DFT results

Formula; Symmetry; Case; Theory; Remark; Result; measured
Y6IrO12; R-3; +3% uniaxial strain along [0001]; DFT (r2SCAN); doubtful; hole mass (harmonic mean over directions) 3.692 m_e; -
Hf2Zr2S5Se3; Pm, No. 6; shear strain of +1.5% between the [100] and [010] directions; r2SCANh; -; calculated smallest direct gap 1.381 eV; -
Cs2CeCl6; P-3m1, No. 164; -; DFT (r2SCAN); -; "elastic constant C33 23.30 GPa; elastic constant C44 6.20 GPa; Poisson's ratio (Hill average) 0.287; longitudinal speed of sound in a polycrystal 2.682 km/s; transverse speed of sound in a polycrystal 1.466 km/s; elastic Debye temperature 151.7 K"; -
TaTi3V6W2; R-3m, No. 166; R-3m configuration, 12% heteroatomic pairs; hybrid DFT (HSE06); doubtful: it includes the strain energy of another functional's geometry; energy relative to the R3m order 0.444 meV/atom; -
KRuO3; R-3, No. 148; -; OFR2; doubtful: the average over energy may be far from the value at the Fermi level itself, and can even change the other way; density of states within about 0.2 eV of the Fermi level 0.493 states/eV per atom; -
YPdAl5; P4/mmm, No. 123; [100] axis strained uniaxially by -0.5%; hybrid DFT (HSE06); -; volume 18 Å³ per atom; -
SnPbGe2; Cm; -; BEEF-vdW; doubtful: it includes the strain energy of another functional's geometry; energy relative to the Pmc21 order 3.874 meV/atom; -
MnNiPt6; I4/mmm, No. 139; -; PBEsol+SOC; -; magnetic moment 0.6 μB per atom; -
BaTeH6; C2; -; PET-MAD-S 1.6 (machine-learned potential); -; formation energy 0.2 eV per atom; -
MnCoC2; Pm, No. 6; -; MS-B86bl; -; formation energy 0.5 eV per atom; -
Cs2ReF6; P-3m1; -; DFT (r2SCAN); -; "lattice constant a 6.298 Å; lattice constant c 4.942 Å; density 5.537 g/cm³; mean distance to the nearest neighbour 2.228 Å; shortest distance from F to its first shell of neighbours 1.976 Å; longest distance from F to its first shell of neighbours 1.976 Å"; a = 6.268 Å (single crystal, 100 K, single-crystal X-ray diffraction)
WMn2AlB4; Pmmm, No. 47; -; MACE-MPA-0 (machine-learned potential); -; volume 9 Å³ per atom; -
Cs4Ca4AsPSb2; Aem2, No. 39; -; DFT (r2SCAN); doubtful: two programs disagree under PBEsol; electron effective mass 0.53 electron masses; -
YCr2AlO6; R3, No. 146; R3 configuration, 100% heteroatomic pairs; r2SCAN+rVV10; -; largest spin moment on one atom 2.572 μB; -
Sc4ZrAg5; P4/mmm, No. 123; -; vdW-DF-cx; -; calculated band gap 0.0 eV; -
CrFePt6; P4/mmm, No. 123; -; DFT (PBEsol); -; volume 14 Å³ per atom; -